Calculated properties

MgPb (space group P4/mmm, no. 123) by PBE+D3(BJ) -> average volume per atom 25 Å³/atom
Bi$_2$Mg$_4$O$_9$ (space group P$\bar{3}$c1, no. 165) by PBE -> density 6.116 g/cm^3, mean distance to the closest neighbouring atom 2.085 Å, length of lattice vector a 5.355 Å, lattice parameter c 14.41 Å, mean bond length between the Bi site and its 6 nearest neighbours 2.162 Å
Ni3Cu (space group P-6m2) by PBEsol -> E$_{form}$ 0.0 eV per atom
HfZr (space group Pm$\bar{3}$m, no. 221) by PET-OMat-S (machine-learned potential) -> E$_{form}$ 0.1 eV per atom
Al$_2$O$_6$PbSn (space group R32, no. 155) by PBE -> average volume per atom 11 Å³/atom
AgAlCoCu (space group I$\bar{4}$m2, no. 119), -2% (001) biaxial strain by PBE -> magnetic moment per atom 0.0 Bohr magnetons per atom
K2AgGaH6 (space group Fm-3m) by PBEsol -> DOS within ~0.2 eV of E$_F$ 0.101 states/eV per atom
MgAl2H8, sheet, +0.5% biaxial strain in its plane by r2SCAN -> conduction-band effective mass 0.40 m₀
TaTi (space group P$\bar{6}$m2, no. 187) by PW91 -> DOS within ~0.2 eV of E$_F$ 1.537 states/eV per atom, mean magnitude of the group velocity on the Fermi surface 3.054 10⁵ m/s
AsIn$_2$P (space group Cm, no. 8), +2% strain applied along the [100] axis by MACE-MPA-0 (machine-learned potential) -> average volume per atom 28 Å³/atom
HfO$_4$Si (space group F$\bar{4}$3m, no. 216) by GW (G0W0@PBE) -> calculated direct gap E$_g$,dir 7.036 eV
BaCuO$_5$RuY (space group P4mm, no. 99) by PBEsol -> E$_{form}$ -2.0 eV per atom
Ti4AlN3 (space group P63/mmc) by PBEsol (remark: doubtful: it includes the strain energy of another functional's geometry) -> E$_{form}$ -1.9 eV per atom
Br$_2$SSi (space group C2/m, no. 12) by vdW-DF -> DOS within ~0.2 eV of E$_F$ 0.382 states/eV per atom
Al2NP (space group P3m1) by MACE-MPA-0 (machine-learned potential) (remark: without LO-TO splitting) -> highest Γ-point phonon frequency 642 cm-1
Cr4S3Se3 (space group R3), -0.8% uniaxial strain along [0001] by PBEsol (remark: doubtful: the gap is so narrow that the bands may be inverted) -> conduction-band effective mass 0.25 m₀
N$_2$NbTa (space group P$\bar{6}$m2, no. 187), +1.2% (10$\bar{1}$0) biaxial strain by revTPSS -> DOS within ~0.2 eV of E$_F$ 0.180 states/eV per atom, mean magnitude of the group velocity on the Fermi surface 4.345 10⁵ m/s
Mg3CdHg4O8 (space group Pm) by PBEsol -> E$_{form}$ -1.2 eV per atom
AlLiO$_2$ (space group P6$_3$/mmc, no. 194) by rigid-ion Morse (force field) -> softest optical mode frequency at q = 0 (negative if unstable) -177.0 cm-1
vacancy-ordered double perovskite Cl$_6$Rb$_2$Te, -3.6% (001) biaxial strain by LDA -> average volume per atom 25 Å³/atom; vs lab value: unstrained Cl6Rb2Te (Fm-3m): volume 29.77 Å³/atom (diffraction)
HfO$_3$Pb (space group P4mm, no. 99) by WC -> average volume per atom 14 Å³/atom; vs lab value: HfO3Pb (Pbam): volume 14.10 Å³/atom (100 K, diffraction)
CGe$_2$Si (space group Cm, no. 8), +4.5% strain applied along the [001] axis by GFN1-xTB (tight binding) -> average volume per atom 18 Å³/atom
Cu$_4$NbTi (space group F$\bar{4}$3m, no. 216), +3% (001) biaxial strain by PW91 -> calculated energy gap 0.0 eV
AgCrGeO$_4$ (space group P6$_2$22, no. 180) by r2SCAN -> magnetic moment per atom 0.4 Bohr magnetons per atom